| Crystal | Symmetry | System | experiment | Method | Remark | Result |
|---|---|---|---|---|---|---|
| ordered Hf0.5Ti0.5S2 | - | sheet, isotropic in-plane strain of +3% | - | HSE06 hybrid DFT | - | calculated E_gap 1.5 eV |
| Na2Cu4S3 (sodium copper sulfide) | C2/m | +2.4% equibiaxial strain in (010) | unstrained Na2Cu4S3 (C2/m): volume 16.50 Å³/atom (diffraction) | DFT (PBEsol) | - | average volume per atom 17 Å³/atom |
| WC-type MoP | - | -2.4% equibiaxial strain in (0001) | - | WC | - | near-Fermi-level density of states (DOS, window half-width ≈ 0.2 eV) 0.349 states/eV per atom; Fermi-surface average of vF 6.843 10⁵ m/s; strain-induced change in total energy 20.12 meV per atom; ⟨σ∥⟩ (tension positive) -9.823 GPa |
| V2S5 (vanadium sulfide) | P2/m | under 1.5 GPa pressure | - | DFT-LDA | - | near-Fermi-level density of states (DOS, window half-width ≈ 0.2 eV) 0.651 states/eV per atom; DOS spin polarization near EF 15.76 %; highest spin moment of any atom 0.351 μB |
| Al3P2As | C222 | - | - | PBE+D3 | - | average volume per atom 21 Å³/atom |
| Th5Sb3 (thorium antimonide) | P63/mcm | under 4 GPa pressure | - | r2SCAN+D3(BJ)-ATM | - | near-Fermi-level density of states (DOS, window half-width ≈ 0.4 eV) 0.996 states/eV per atom |
| Ca2MnB6O12 | R-3 | - | - | PBE+U | - | highest spin moment of any atom 4.650 μB |
| Ba2ZrSnO6 (barium zirconium tin oxide) | Fm-3m | - | - | DFT-LDA | - | heat of formation -3.2 eV per atom |
| TlAlAs2 (thallium aluminum arsenide) | P4/mmm | under 1.5 GPa pressure | - | PET-MAD-S 1.6 (machine-learned potential) | - | average volume per atom 22 Å³/atom |
| KFeSSe | Cc | +3.6% biaxial strain in the (001) plane | - | DFT (PBEsol) | not the ground state | average volume per atom 25 Å³/atom |
| ordered In0.2Ga0.8As | Imm2 | - | - | SevenNet-l3i5 (machine-learned potential) | - | GH 28.42 GPa; Hill-averaged Young's modulus 73.03 GPa |
| Zn10SSe8Te | Cm | - | - | PBE+D3(BJ) | doubtful | directionally averaged hole effective mass (harmonic mean) 0.285 m0 |
| Hf5CN4 | R-3m | uniaxially strained by -1% along [0001] | - | DFT (PBEsol) | - | average volume per atom 11 Å³/atom |
| ordered ZnSe0.5S0.5 | P63mc | P3m1 ordering, 50% unlike pairs | - | DFT (PBEsol) | - | volumetric mass density 4.825 g/cm³; average nearest-neighbour interatomic distance 2.353 Å |
| rock-salt SnSe | - | +0.75% equibiaxial strain in (001) | - | rev-vdW-DF2 | - | strain-induced change in total energy 1.272 meV per atom; ⟨σ∥⟩ (tension positive) 1.014 GPa |
| Tl3Cl2I | P-6m2 | - | - | DFT (PBE) | - | length of lattice vector a 4.595 Å; c 12.40 Å; volumetric mass density 5.936 g/cm³; average nearest-neighbour interatomic distance 3.321 Å |